RbLiS2 [#156] / PET-OMat-S (machine-learned potential) / average volume per atom: 27.5 Å³ per atom
AlW [#65] / WC / electronic density of states near the Fermi level (within about 0.2 eV): 0.469 states/eV per atom / average Fermi velocity: 7.254 10⁵ m/s
In7P5As2 [R3m], +1.5% biaxial strain in the (0001) plane, other dimensions held / PBE+D3(BJ) / total energy per atom referenced to zero strain: 5.328 meV/atom / average in-plane stress (tensile positive): 2.062 GPa
B1 TiC / MACE-MPA-0 (machine-learned potential) / polycrystalline P-wave velocity: 10.57 km/s / transverse wave speed cT in a polycrystalline solid: 6.458 km/s / θD from the mean sound velocity: 980.2 K [lab value: longitudinal speed of sound = 10.03 km/s (298 K), transverse speed of sound = 6.1 km/s (ceramic, 96% dense, pulse-echo ultrasonic), Debye temperature = 935 K (single crystal, 295 K, from elastic constants, ultrasonic coherent pulse/cw velocities along [110])]
BaPbOS [#160], -1% uniaxial strain along [0001] / RPBE / total energy per atom referenced to zero strain: 0.435 meV/atom / σ_uniaxial (tensile > 0): -0.540 GPa
D023 ZrAl3 [I4/mmm], -2% biaxial strain in the (001) plane / DFT-PBEsol / strain component in the direction normal to (001): 0.852 %
ScBi2GaO6 [#146] / DFT-PBEsol (remark: doubtful) / mh* (harmonic average over directions): 1.690 mₑ
SnSiO4 [#4] / SevenNet-0 (machine-learned potential) (remark: without LO-TO splitting) / highest phonon wavenumber at q = 0 (without LO–TO splitting): 1073 cm⁻¹
ZrTiO4 [#31], +3% uniaxial strain along [100], other dimensions held / DFT-PBE / average nearest-neighbor distance ⟨dNN⟩: 1.913 Å / minimum first-shell coordination distance d_min of Zr: 1.992 Å / first-shell Zr bond distance (max.): 2.100 Å
AlNbAs2Cl2 [#10] / LDA (VWN) (remark: doubtful) / electronic density of states near the Fermi level (within about 0.2 eV): 0.475 states/eV per atom
Pb2ZrTiO6 [#123] / hybrid DFT (HSE06) / computed band gap: 2.87 eV
Zr2Si2SO7 [#8] / DFT-PBE / average volume per atom: 12.7 Å³ per atom
MoNbS4 [#65] / PET-OMat-S (machine-learned potential) (remark: without LO-TO splitting) / highest phonon wavenumber at q = 0 (without LO–TO splitting): 441 cm⁻¹
NbSi7C8 [#156] / MACE-MPA-0 (machine-learned potential) / E_form: -0.19 eV atom⁻¹
SrAl2TiO6 [#44], at 3 GPa / DFT-PBE / cell length a: 5.391 Å / lattice parameter b: 7.401 Å / length of lattice vector c: 5.125 Å / ρ: 4.636 g cm⁻³ / average nearest-neighbor distance ⟨dNN⟩: 1.921 Å
HfNb2TiO8 [Cmm2] / LAK (remark: doubtful) / spin polarization around the Fermi energy: 90.10 %
GaTaC2 [#186] / PET-OMat-S (machine-learned potential) / average volume per atom: 13.8 Å³ per atom
Cu2ZrSb2 [#164] / DFT-PBEsol / E_form: -0.24 eV atom⁻¹
rocksalt TiN [#225] / DFT-PBE / electronic density of states near the Fermi level (within about 0.2 eV): 0.427 states/eV per atom / average Fermi velocity: 6.983 10⁵ m/s / VRH shear modulus G: 187.2 GPa / E_VRH: 458.1 GPa / C11: 575.3 GPa / C12: 126.6 GPa [lab value: shear modulus = 192 GPa (cubic), Young's modulus = 343 GPa, C11 = 625 GPa (cubic), C12 = 165 GPa (cubic)]
HfTi3O8 [#8], -3.6% biaxial strain in the (001) plane / GFN1-xTB (tight binding) (remark: doubtful) / me*: 2.31 mₑ
CoVS2Br2, sheet / DFT (LDA) / highest spin magnetic moment among all atomic sites: 1.524 μ_B
C [Fd-3m] / PBE+D3 / energy relative to the R-3 phase: -820.3 meV/atom
Li2TaNbO6 [#148], at 9 GPa / HSE06@PBE / computed band gap: 4.88 eV
PtPdRu2Si4 [#6] / MACE-MPA-0 (machine-learned potential) / lowest zone-center optical phonon frequency (negative if imaginary): 87.08 cm⁻¹
NaBr [Pm-3m] / PW91 / me*: 0.29 mₑ
SnPbO2 [P4mm] / DFT (LDA) / average volume per atom: 18.0 Å³ per atom
In4AlN5 [#12], +2% biaxial strain in the (001) plane / DFT-PBEsol / average volume per atom: 12.1 Å³ per atom
SmMn2Si2 [#139], -3% biaxial strain in the (001) plane, other dimensions held / DFT-PBEsol / lowest zone-center optical phonon frequency (negative if imaginary): 167.5 cm⁻¹
BaSrZr2O6 [#25] / rigid-ion Morse (force field) (remark: doubtful) / average volume per atom: 14.6 Å³ per atom
Zn2AgBiO4 [#26] / MACE-MPA-0 (machine-learned potential) / VRH shear modulus G: 15.13 GPa / E_VRH: 42.34 GPa / VRH Poisson's ratio: 0.399 / polycrystalline P-wave velocity: 3.472 km/s / transverse wave speed cT in a polycrystalline solid: 1.421 km/s / θD from the mean sound velocity: 197.8 K
Mn2Pd3Ag3 [I4mm] / SevenNet-l3i5 (machine-learned potential) / bulk elastic modulus: 108 GPa
ZnSnAs2 [#160] / SevenNet-l3i5 (machine-learned potential) / bulk elastic modulus: 49 GPa